DFT results

At the HSE06@PBE level, TaAlBa<sub>2</sub>O<sub>6</sub> (Fm-3m) shows a calculated lowest direct bandgap of 5.459 eV. According to GW (G0W0@LDA), LiO<sub>3</sub>Br (R3m) has a calculated lowest direct bandgap of 6.434 eV. According to B3PW91, InAlP2 (P-4m2) (+2.4% biaxial strain in the (100) plane, other dimensions held) has a calculated lowest direct bandgap of 2.510 eV. As measured, Al0.5In0.5P (alloy, F-43m) has a smallest direct gap of 2.61 eV (film, 6e+17 carriers per cm³, p-type cladding layer in laser structure, photoreflectance). At the HSE06@PBE level, rock-salt CaO (ε_[001] = +3%, uniaxial) shows a calculated lowest direct bandgap of 5.994 eV. As measured, unstrained CaO (NaCl type, Fm-3m) has a smallest direct gap of 6.88 eV (single crystal, 2 K, direct gap at X point). At the HSEsol level, B1 KBr shows a calculated lowest direct bandgap of 5.572 eV. In the lab, it shows a band gap of 7.6 eV. According to revPBE, AlSrSiH (P3m1) has a calculated lowest direct bandgap of 1.344 eV. At the GW (G0W0@PBEsol) level, PbMgSe<sub>2</sub> (R-3m) shows a calculated lowest direct bandgap of 1.497 eV. According to GGA-PBEsol, B2AsSb (P-4m2) has a calculated lowest direct bandgap of 0.827 eV. At the B3LYP level, trigonal PbMg2N2 (P-3m1) (remark: doubtful: the step to a band edge, which was taken from another method's bands, may not hold here) shows a calculated lowest direct bandgap of 1.476 eV. At the RPBE level, CuAu-ordered AlGaAs<sub>2</sub> (biaxially strained by +2.4% in the (110) plane, cell otherwise fixed) shows a calculated lowest direct bandgap of 0.454 eV. At the WC level, SrSe (Fm-3m) (on the lattice of SrS) shows a calculated lowest direct bandgap of 2.366 eV. Experimentally, unstrained SrSe (NaCl type, Fm-3m) has a smallest direct gap of 4.47 eV (single crystal, 2 K, direct gap at X point). At the HSE06@PBE level, rock-salt CsF ((001) biaxial strain, ε = -2%) shows a calculated lowest direct bandgap of 7.617 eV. According to r2SCAN+D3(BJ), zinc-blende AlP ((110) biaxial strain, ε = +1.6%) has a calculated lowest direct bandgap of 3.616 eV. In the lab, unstrained AlP (F-43m) shows a smallest direct gap of 3.62 eV (experimental value from Madelung's handbook). At the GW (G0W0@PBE) level, AlBN<sub>2</sub> (P3m1) (ε_[1-100] = -1.5%, uniaxial) shows a calculated lowest direct bandgap of 6.669 eV. According to GW (G0W0@LDA), frankdicksonite (BaF<sub>2</sub>) has a calculated lowest direct bandgap of 10.18 eV. In experiments on it, the smallest direct gap is 11.0 eV (far-UV reflectance). According to GGA-PBE, InB<sub>3</sub>N<sub>4</sub> (P-43m) ((001) biaxial strain, ε = +0.75%) has a calculated lowest direct bandgap of 3.256 eV.